First-principles data

crystal & space group & theory & result & measured \\
\hline
AuI & P42/ncm & rev-vdW-DF2 & volume 32.2 Å³/atom & volume = 32.48 Å³/atom (diffraction) \\
B11 ZrAg & P4/nmm & r2SCAN meta-GGA & formation enthalpy -0.12 eV per atom & - \\
rhombohedral trinickel disulfide & - & rVV10 & P-wave velocity 5.76 km/s; S-wave velocity V$_S$ 3.00 km/s; characteristic Debye temperature Θ 416 K & - \\
cubic germanium telluride & - & HSEsol & calculated smallest direct band-gap energy E$_g$,dir 0.32 eV & - \\
NH$_6$AsO$_4$ (ammonium dihydrogen arsenate) & I$\bar{4}$2d & GGA-PBEsol & volume 9.5 Å³/atom & volume = 9.53 Å³/atom (diffraction) \\
inverse spinel cobalt gallate & Imma & PBE0 & static dielectric constant κ 10.4 & CoGa2O4 (spinel, Fd-3m): static permittivity = 9.2 \\
rock-salt CoO & Fm-3m & PBE0 & calculated smallest direct band-gap energy E$_g$,dir 5.00 eV & - \\
zinc-blende CdS & F-43m & vdW-DF2 & G (polycrystalline average) 15.2 GPa; Young's modulus of a randomly oriented polycrystal 41.1 GPa; effective isotropic Poisson ratio 0.352; C$_{11}$ 57.5 GPa; C$_{12}$ 40.6 GPa; C$_{13}$ 40.6 GPa & CdS (P63mc): Young's modulus = 42 GPa, Poisson's ratio = 0.38; CdS (hexagonal, P63mc): shear modulus = 15 GPa (293 K, polycrystal average from single-crystal data) \\
Mo$_2$N (dimolybdenum nitride) & I4$_1$/amd & BEEF-vdW & C$_{33}$ 374 GPa; C$_{44}$ 48.6 GPa; C$_{66}$ 147 GPa & - \\
Cs$_2$HfF$_6$ (cesium hexafluorohafnate) & P$\bar{3}$m1 & DFT-LDA & lattice constant a 6.185 Å; c-axis lattice parameter 4.792 Å & a = 6.39, c = 5 Å (hexagonal, powder, X-ray diffraction card) \\
CaC2-type lanthanum dicarbide & - & LAK & lattice constant a 4.007 Å; c-axis lattice parameter 6.625 Å & a = 3.934, c = 6.572 Å (diffraction) \\
gamma-silver(I) tungstate & - & r2SCAN0 & formation enthalpy -1.38 eV per atom & Ag2WO4 (phase not stated): formation enthalpy = -221.2 kcal/mol (298 K) \\